Measurements on Ga0.75Al0.25As (alloy, F-43m) find a band gap of 1.81 eV (film, 300 K, direct, reflectivity). At the GW (G0W0 from PBE) level, Ga3AlAs4 (No. 156) (uniaxial strain ε = +2.4% along [0001]) shows a calculated smallest direct gap of 1.238 eV.
According to PET-OMat-S (machine-learned potential), CoMoSi4 (No. 65) has a formation energy of -0.15 eV per atom.
At the hybrid DFT (HSE06) level, CsSnClI2 (No. 123) (under 4 GPa pressure) shows a calculated band gap of 0.00 eV.
According to DFT (r2SCAN), Li4SbNbO6 (No. 5) (remark: doubtful: it includes the strain energy of another functional's geometry) has a formation energy of -2.22 eV per atom.
In the lab, NaMnAs (P4/nmm) shows a volume of 20.87 Å³/atom (diffraction). According to DFT (LDA), NaMnAs (P4/nmm) has a volume of 18.2 Å³ per atom.
According to PET-OMAD-S (machine-learned potential), InGaPAs (P3m1) (+2.4% biaxial strain in the (0001) plane) has a volume of 25.0 Å³ per atom.
At the rev-vdW-DF2 level, CuSn2GeO4 (No. 8) (under 2 GPa pressure) shows a density of states within about 0.2 eV of the Fermi level of 0.402 states/eV per atom, a spin polarisation near the Fermi level of -8.80 % and a largest spin moment on one atom of 0.288 μB.
According to rev-vdW-DF2, a two-dimensional crystal of CdPb3O4 (isotropic in-plane strain of +1.6%) has a mean distance to the nearest neighbour of 2.318 Å, a height between the outermost atoms of 6.341 Å, a shortest distance from O to its first shell of neighbours of 2.212 Å and a longest distance from O to its first shell of neighbours of 2.384 Å.
At the TPSS level, CoPd2Pt (No. 8) shows a density of states within about 0.2 eV of the Fermi level of 1.065 states/eV per atom, a mean Fermi velocity of 3.072 10⁵ m/s, a spin polarisation near the Fermi level of -53.00 % and a largest spin moment on one atom of 2.088 μB.
At the HSE03 level, Cs2PdI6 (No. 139) shows a calculated smallest direct gap of 1.351 eV.
At the DFT-PBE level, GeSi3C6 (No. 8) shows a lattice constant a of 16.90 Å, a lattice constant b of 2.822 Å, a lattice constant c of 4.276 Å, a density of 3.847 g/cm³, a mean distance to the nearest neighbour of 1.720 Å and a β of the conventional cell of 104.2 °.
Measurements on K4ZnP2 (R-3m) find a = 5.664, c = 26.101 Å (diffraction). According to DFT-PBEsol, K4ZnP2 (No. 166) has a lattice constant a of 5.577 Å, a lattice constant c of 25.91 Å, a density of 2.025 g/cm³, a mean distance to the nearest neighbour of 2.809 Å, a shortest distance from Zn to its first shell of neighbours of 2.195 Å and a longest distance from Zn to its first shell of neighbours of 2.195 Å.
According to DFT-PBEsol, WCo3PtNi3 (No. 115) has a volume of 11.5 Å³ per atom.
At the DFT-PBEsol level, FeCoNi (No. 156) (uniaxial strain ε = -3% along [0001]) shows a mean transverse strain of 0.841 %.
At the DFT (LDA) level, Co2RuSi (No. 225) (lattice parameters set to Co2MnSi values) (remark: doubtful) shows a mean Fermi velocity of 1.655 10⁵ m/s and a spin polarisation near the Fermi level of -58.24 %.
At the DFT-PBEsol level, NaLiTa2O4 (No. 164) (-0.8% isotropic strain within the (0001) plane) shows a calculated band gap of 1.71 eV.
Experiment gives GeO2 (P42/mnm) a volume of 9.23 Å³/atom (diffraction). At the rigid-ion Morse (force field) level, ideal beta-cristobalite GeO2 shows a volume of 20.8 Å³ per atom.
At the DFT-PBEsol level, NiCo2Se4 (No. 227) (-3% isotropic strain within the (001) plane) shows a density of states within about 0.4 eV of the Fermi level of 0.480 states/eV per atom, an energy relative to the unstrained cell of 19.41 meV/atom and a mean in-plane stress, positive in tension of -6.474 GPa.
According to PBE+D2, TiO2 (No. 154) (-0.8% isotropic strain within the (0001) plane) has an energy relative to the unstrained cell of -3.966 meV/atom and a mean in-plane stress, positive in tension of 0.993 GPa.
At the DFT-PBEsol level, a two-dimensional crystal of Mo2S3Se (remark: doubtful) shows an electron affinity of 4.24 eV.
At the PET-OMat-S (machine-learned potential) level, CrMn2ScN (No. 123) shows a formation energy of -0.29 eV per atom.
According to TPSS, TaNbAl6 (No. 123) has a density of states within about 0.2 eV of the Fermi level of 0.129 states/eV per atom.
Measurements on C (Fd-3m) find a highest zone-centre phonon of 1332 cm⁻¹ (diamond, single crystal, T2g, Raman). At the DFT-PBEsol level, C (No. 227) (remark: without LO-TO splitting) shows a highest zone-center phonon frequency of 1305 cm⁻¹.
According to DFT-PBEsol, CdPtInPb (No. 216) has a formation energy of 0.06 eV per atom.
At the DFT-PBEsol level, W3MoO12 (No. 107) (+0.75% isotropic strain within the (100) plane) (remark: doubtful) shows a mean electron effective mass of 0.23 electron masses.
According to r²SCAN+D3(BJ)-ATM, a two-dimensional crystal of HfSTe has an ionization potential of 4.82 eV.
At the PBE+D3(BJ) level, SnZnO2 (No. 99) (under 6 GPa pressure) shows a change in volume of -15.01 %.
At the PBE0@PBE level, InGaAlP3 (No. 8) shows a calculated smallest direct gap of 3.067 eV.
According to PET-OMAD-S (machine-learned potential), Ga2NAs (P-4m2) (+3.38% shear strain between [100] and [001]) has an energy relative to the unstrained cell of 4.180 meV/atom and a shear stress of 2.342 GPa.
At the SevenNet-0 (machine-learned potential) level, HfZr4Se10 (I4/m) shows a bulk modulus of 99 GPa.
At the MACE-MPA-0+D3(BJ) (machine-learned potential) level, ScPb2SbO6 (No. 44) shows a volume of 13.7 Å³ per atom.
According to revTPSS, Sr2HfZrO6 (No. 225) has a calculated band gap of 3.60 eV.